DFT results

| Compound | Symmetry | System | Functional | Remark | Result | measured |
|---|---|---|---|---|---|---|
| single K atom on suspended single-layer 1H-MoS₂ with one V_S in the top face | - | where it lands from below | r2SCAN+rVV10 | this method missed its lab check | Δz from the sheet mid-plane (positive upward) -4.01 Å | - |
| nitrogen vacancy located in the (213̄0) 180° domain wall of wurtzite-structure AlN | - | an IDB* with a kink every 2½ cells, whose step moves those kinks, charge +1, one defect per 82 Å² of wall | HSE06 on r2SCAN+rVV10 geometries | not checked against measurements | pristine-wall migration barrier for the same area of wall 1.011 eV | - |
| aqueous half-reaction [CrO2(OH)2] + 2 H2O + 3 H⁺ + 3 e⁻ ⇌ [Cr(OH)3(H2O)3] | - | - | r2SCAN-D4/SMD//B3LYP-D4 with no outer waters | the same calculation in ωB97M-V/SMD missed its lab check; the method's mean absolute error on like measurements is 0.26 V | standard reduction potential E° versus the standard hydrogen electrode 0.64 V | - |
| ScRhGe | Pnma | axes b < a < c | r2SCAN | - | lattice parameter along the a axis 6.550 Å; b-axis length 4.127 Å; lattice parameter c 7.388 Å | a = 6.497, b = 4.112, c = 7.385 Å (powder XRD, on the paper's own axes) |
| SiOCH model surface of methylated a-SiO₂ (2.8 Si-CH₃/nm², 1.4 OH/nm²) | - | reaction O-H* + SiH4 → O-SiH3* + H2, 1.45 nm² cell | optB88-vdW//r2SCAN+rVV10 | r2SCAN+rVV10 missed its lab check on barriers; one patch of a glass that a learned potential made; the slab may have a lower form | transition-state energy relative to the adsorbed state 1.73 eV; transition-state energy relative to the separated reactants 1.31 eV | - |
| bare W(110) | - | reaction MoCl5 → MoCl4* + Cl* at a full inhibitor layer of iodoethane (bound by EtI → C2H4* + I* + ½ H2; 2.7 per nm²), less one molecule per cell,, 1.48 nm² cell | rev-vdW-DF2//r2SCAN+rVV10 | not checked against measurements; an unconfirmed saddle; the inhibitors move aside, over an unknown barrier; the reference layer relaxed to a lower form | transition-state energy relative to the separated reactants -5.13 eV; transition-state energy relative to the adsorbed state 0.26 eV; ETS(inhibited) − ETS(uninhibited), each at its best site 1.00 eV | - |
| initially bare amorphous Al2O3, after adsorbing 5.4 HCl per nm² | - | 1.11 nm² cell | r2SCAN+rVV10 | a rebuilt layer, which a real surface needn't reach; one patch of a glass that a learned potential made | average Bader charge on added Cl atoms coordinated to 1 Al -0.81 e; average Cl–Al bond length of added Cl bonded to 1 Al 2.157 Å | - |
| cubic SrTiO3 | Pm-3m | S on O's site, with the pure elements as reservoirs | HSE06 | not checked against measurements | formation energy ΔEf with the Fermi level at the center of the bandgap 4.31 eV; thermodynamically stable charge state at EF = E_VBM + Eg/2 0.00 e; ΔEf(q = +4) with the Fermi energy at the VBM -2.20 eV; ΔEf(q = 0) with the Fermi energy at the VBM 4.31 eV | - |
| Ce-doped polar orthorhombic Hf₀.₅Zr₀.₅O₂ (Pca2₁) with Ce on 6.25% of cation sites | - | (001) film at +3% biaxial strain, one quasi-random Hf15Zr15Ce2O64 cell | r2SCAN+rVV10 | - | ECN(O) 3.2; mean bond distance of O to its bonded neighbours 2.158 Å | - |
| diamond cubic Si | Fd-3m | interstitial F, in its lowest form at each charge | r2SCAN | - | Ω_rel for q = +1 with EF at the valence-band maximum 13.6 Å³; relaxation volume (charge state +1, electron reservoir at the CBM) 10.8 Å³; gradient of formation energy against tensile biaxial strain, (001) plane, charge +1, p-type limit (EF at VBM) -104 meV/%; rate of change of the formation energy with uniaxial-stress tensile strain along [110], q = +1, Fermi energy at the valence band edge, lowest value over orientations -94 meV/%; strain coefficient of the formation energy (tension positive) for uniaxial loading along [110] with free lateral relaxation, most positive over orientations, charge +1, Fermi level at EV -4 meV/% | - |
| CH₃CH₂CH₂CH₃ on (110)-oriented tetragonal MoSi₂ with a mixed Mo/Si terminating layer | - | - | RPBE//rev-vdW-DF2 | the same calculation in rev-vdW-DF2 missed its lab check | adsorption energy E_ads (negative = bound) 0.35 eV; energy of formation from CH₄(g) and H₂(g) 2.74 eV | - |
| 3C-SiC (space group F-43m) doped with 1.8×10²¹ cm⁻³ N occupying 3.7% of the Si sites | - | periodic array of neutral dopants, at the undoped r2SCAN lattice, site symmetry 3m, no spin-orbit coupling | LAK on r2SCAN geometries | not checked against measurements | spin magnetic moment per dopant atom 1 Bohr magnetons; local spin moment m_N 0.23 Bohr magnetons; magnetization on the sites adjacent to N 0.29 Bohr magnetons | - |
| gaseous InBr3(SMe2) | - | - | PBE0-D3(BJ) | - | dipole moment 5.98 D; highest occupied molecular orbital (HOMO) energy -8.06 eV; calculated ΔE_HOMO-LUMO 6.06 eV; E_ZPVE 209.7 kJ mol⁻¹; standard molar entropy at 298 K 494 J/(mol K); harmonic vibrational frequency of the most intense IR band 270 1/cm | - |
| aqueous process that converts HF + In(OH)₂(NHInF(OH)(H₂O))(H₂O) to In(OH)₂(NH₂)(H₂O) + InF₂(OH)(H₂O) | - | undissociated molecules at 1 mol/L in pure water, no explicit solvent | r2SCAN-D4/SMD//B3LYP-D4 | checked against only a few measurements; the continuum hydrates HF too weakly | free-energy change ΔG from reactants to products at 25 °C -29.7 kJ mol⁻¹ | - |
| gas-phase dissociative ionization e⁻ + YHEt2 → YEt2 + H⁺ + 2 e⁻ | - | - | PBE0-D3(BJ)//ωB97X-D3(BJ) | not checked against measurements | thermodynamic energy threshold E_thr at 0 K 16.61 eV | - |
| InP | F-43m | in biaxial tension in (111), equal strains in the plane, free along its normal | PBEsol | not checked against measurements | first-peak true stress of the perfect crystal in biaxial tension 11.8 GPa; in-plane equibiaxial strain ΔL/L0 at the stress peak 20 % | - |